{"formula": "Ti3Co2Cu", "sg": "P4/mmm", "case": "(110) face, 6.3 Å thick film", "xc": "PBEsol", "mean distance to the nearest neighbour [Å]": 2.455, "distance between the film's outermost nuclei [Å]": 4.306, "shortest distance between two atoms [Å]": 2.341}
{"formula": "Cd3ZnTe4", "sg": "I-42m", "xc": "PBEsol", "energy of formation [eV per atom]": -0.38}
{"formula": "BaPtZnIn", "sg": "R3m", "xc": "PBEsol", "density of states within about 0.2 eV of the Fermi level [states/eV per atom]": 0.508, "mean Fermi velocity [10⁵ m/s]": 4.652, "shear modulus (Hill average) [GPa]": 18.10, "Young's modulus (Hill average) [GPa]": 49.02, "elastic constant C11 [GPa]": 102.8, "elastic constant C12 [GPa]": 56.84}
{"formula": "Y8IrZn2", "sg": "C2/m", "case": "(110) face, 9.6 Å thick film", "xc": "HSE06", "calculated band gap [eV]": 0.00}
{"formula": "Nb6WMo5", "sg": "Immm", "case": "(001) surface, 20.3 Å film", "xc": "PBEsol", "density of states within about 0.2 eV of the Fermi level [states/eV per atom]": 0.719}
{"formula": "Ba5CaMg4", "sg": "P4/mmm", "case": "In substituting for Mg (site 2 of 2), 1 in 16", "xc": "HSE06", "remark": "doubtful: it includes the strain energy of another functional's geometry", "substitution energy [eV]": -0.91}
{"formula": "Cs2PbCl2Br2", "sg": "I4/mmm", "case": "(100) surface, 8.4 Å film", "xc": "HSE06", "ionization potential [eV]": 5.88}
{"formula": "CuSn2", "sg": "Fm-3m", "case": "(111) face, 7.4 Å thick film", "xc": "OFR2", "remark": "doubtful", "work function [eV]": 4.09}
{"formula": "BeHgZn2Te4", "sg": "I-4", "case": "In-on-Zn substitution (site 2 of 2), substitution level 1/10", "xc": "PBEsol", "remark": "doubtful", "substitution energy [eV]": 0.99}
{"formula": "TiAu4", "sg": "C2/m", "case": "Co substituting for Ti, 1 in 6", "xc": "r²SCAN", "density of states within about 0.4 eV of the Fermi level [states/eV per atom]": 0.447, "spin polarisation near the Fermi level [%]": -3.61, "net spin moment of the cell [μB]": 2.433, "largest spin moment on one atom [μB]": 2.077}
{"formula": "PtCu3", "sg": "I4/mmm", "case": "(100) face, 3.7 Å thick film", "xc": "r²SCAN", "mean distance to the nearest neighbour [Å]": 2.515, "distance between the film's outermost nuclei [Å]": 1.830, "shortest distance between two atoms [Å]": 2.513}
{"formula": "Ca5As3", "sg": "P6_3/mcm", "xc": "LDA", "density of states within about 0.4 eV of the Fermi level [states/eV per atom]": 0.269}
{"formula": "HfPt5Al", "sg": "P4/mmm", "case": "neutral Pt-on-Hf antisite defect, 28-atom cell, μ_i = μ_i(pure element)", "xc": "HSE06", "remark": "doubtful: it includes the strain energy of another functional's geometry", "defect formation energy [eV]": 5.86}
{"formula": "Ni3ZnSi2", "sg": "P6/mmm", "case": "Pd-on-Ni substitution, substitution level 1/18", "xc": "SevenNet-0 (machine-learned potential)", "substitution energy [eV]": -0.13}
{"formula": "La2Zn4Ga3Sn", "sg": "P-4m2", "xc": "PBEsol", "density of states within about 0.4 eV of the Fermi level [states/eV per atom]": 0.281}
{"formula": "Ag2PbGeS4", "sg": "Ama2", "xc": "HISS", "calculated widest gap near the Fermi level [eV]": 2.985, "calculated gap between filled and empty levels [eV]": 2.985, "measured": "band gap 1.82 eV (absorption onset)"}